Calculated properties

At the PBEsol level, Ti3BC3 [P4/mmm] shows a lowest optical phonon frequency at Γ (imaginary shown as negative) of 190.5 cm^-1, a phonon resistivity ρph perpendicular to c at T = 300 K of 29.46 uOhm cm, a ρph(300 K) along c of 76.22 uOhm cm, an EPC constant λ of 0.679 and a mean free path le of conduction electrons at 300 K of 5.767 nm.
According to PBEsol, Sn₂CrTiO₈ [Immm, orthorhombic] has an E_f of -2.07 eV atom⁻¹.
At the HSE06 level, Al₄InP₃N₂ [R3m, rhombohedral] shows a computed Eg of 0.00 eV.
According to PBEsol, Ga₂InN₃ [Imm2, orthorhombic] (under 5 GPa) has a longest N bond length in the first coordination shell of 2.134 angstrom and a (V − V0)/V0 of -2.742 %.
At the HSE06 level, Zr2PtPdGe2 [P-6m2] (remark: doubtful: it includes the strain energy of another functional's geometry) shows an E_f of -0.93 eV atom⁻¹.
At the EAM (force field) level, Zr2PdAl3 [R-3m] (+1.5% uniaxial strain along [1-100]) (remark: doubtful: it relaxed to a cell whose proportions differ from the given one's by over 8%) shows a V/N of 18.4 Å^3/atom.
At the PBEsol level, AlKSe₂ [C2, monoclinic] shows a direction-averaged optical dielectric constant of 3.642 and a zero-frequency electronic refractive index (directional average) of 1.908.
According to r²SCAN+D4, HgBa₂O₂Br₂ [C2/m, monoclinic] (+2.4% uniaxial deformation along [001]) has an E(ε) − E(0) of 2.034 meV/atom and a uniaxial stress (tension positive) of 1.023 GPa.
According to PET-OMat-S (machine-learned potential), Au₂InSb [R-3m, rhombohedral] (+0.8% uniaxial deformation along [1-100]) (remark: doubtful: it relaxed to a cell whose proportions differ from the given one's by over 8%) has a lowest optical phonon frequency at Γ (imaginary shown as negative) of 71.44 cm^-1.
At the HSE06 level, Lu₃Sb₂S [P-3m1, trigonal] shows a computed Eg of 0.00 eV.
According to PBEsol, Sn₂Mg [R32, rhombohedral] (at the lattice parameters of MgIn₂) (remark: doubtful) has a D(E) averaged from about 0.2 eV below to about 0.2 eV above EF of 0.470 states/eV per atom, a bare c-axis plasma frequency ωp,c of 6.671 eV and a product of resistivity and electron mean free path along the c direction of 10.40 10⁻¹⁶ Ω m².
At the PET-OMat-S (machine-learned potential) level, GaIn₂Sc₃N₆ [P3m1, trigonal] (sheared by +1.12% between the [1-100] and [0001] axes) shows an E(ε) − E(0) of 0.315 meV/atom and a shearing stress (τ) of 0.597 GPa.
According to r2SCAN, Ga₂InCo₆Cr₃ [Immm, orthorhombic] has a net spin moment of 0.80 μB per atom.
At the EAM (force field) level, Pd₂AuMg [P4/mmm, tetragonal] shows a lowest optical phonon frequency at Γ (imaginary shown as negative) of 99.41 cm^-1.
According to r2SCAN, AlInSc₂N₄ [P4mm, tetragonal] ((001)-plane biaxial strain: +0.75%) has a computed Eg of 0.65 eV.
At the HSE06 level, TiIrPtCo [Pmmm] shows a lowest optical phonon frequency at Γ (imaginary shown as negative) of 122.8 cm^-1.
According to r2SCAN, TaNb2S2Se4 [P3m1] (remark: doubtful: it includes the strain energy of another functional's geometry) has an E_f of -1.00 eV atom⁻¹.
At the HSE06+D3(BJ) level, ordered GaTe₀.₇₅Se₀.₂₅ [Pm, monoclinic] shows a computed direct gap Eg,dir of 1.039 eV.
According to Stillinger-Weber (force field), β-GaN ((110)-plane biaxial strain: -1%) has a V/N of 11.3 Å^3/atom. When unstrained GaN (P63mc) is measured, the volume is 11.52 Å³/atom (diffraction).
According to HSE06+BSE, ordered BCl₁.₅I₁.₅ [P-6, hexagonal] (under 0.5 GPa) has a binding energy of the lowest Q = 0 exciton of 2.087 eV and a lowest bright exciton energy of 2.847 eV.
According to r2SCAN, In₂K₂Si₃GeO₁₂ [P1, triclinic] has a V/N of 12.6 Å^3/atom.
According to AK13, TlNaRb₂I₄ [P2/m, monoclinic] has an electron effective mass of 1.22 m_0.
At the HSE06 level, Ag₂KRbTe₂ [P-3m1, trigonal] shows a V/N of 33.9 Å^3/atom.
According to MS-B86bl, Pt₂B [Fm-3m, cubic] has a D(E) averaged from about 0.2 eV below to about 0.2 eV above EF of 0.231 states/eV per atom, an average vF of 11.98 10⁵ m/s and a ΔE relative to Pnnm of -35.95 meV/atom.
According to r²SCAN+rVV10, NiCo₂Ge₂ [R3m, rhombohedral] (remark: doubtful: it includes the strain energy of another functional's geometry) has an E_f of 0.04 eV atom⁻¹.
At the evGW0@r²SCAN level, SnAg₂CaSe₄ [I-4, tetragonal] shows a computed Eg of 1.63 eV.
According to HSE06, TaWRu [Amm2] has an E_f of -0.12 eV atom⁻¹.
At the r2SCAN level, Zn₂MgSe₃ [P3m1, trigonal] (remark: without LO-TO splitting) shows a maximum zone-center phonon frequency (no LO-TO splitting) of 313 cm^-1.
According to HSE06, Hg₂Mg₂Se₃Te [R3m, rhombohedral] ((11-20)-plane biaxial strain: +1%) has a computed Eg of 0.76 eV.
At the MACE-MPA-0+D3(BJ) (machine-learned potential) level, Ga₅InN₆ [P3m1, trigonal] shows a V/N of 12.1 Å^3/atom.
At the r2SCAN level, NiRhSr [Imma, orthorhombic] shows a calculated density of 7.785 g cm⁻³, a nearest-neighbor distance averaged over all atoms of 2.783 angstrom, a cell length a of 5.232 angstrom, a length of lattice vector b of 5.454 angstrom, a unit-cell parameter c of 7.451 angstrom and a mean Sr-site bond distance (CN = 16) of 3.153 angstrom.
At the PET-OMat-S (machine-learned potential) level, Au2HgSiS4 [I-42m] shows a V/N of 22.6 Å^3/atom.